Q: What does SevenNet-0 (machine-learned potential) give for EuCu4P3 [P4/mmm]?
A: The volume is 15.1 Å³/atom.
Experimentally, it has a volume of 15.31 Å³/atom (293 K, diffraction).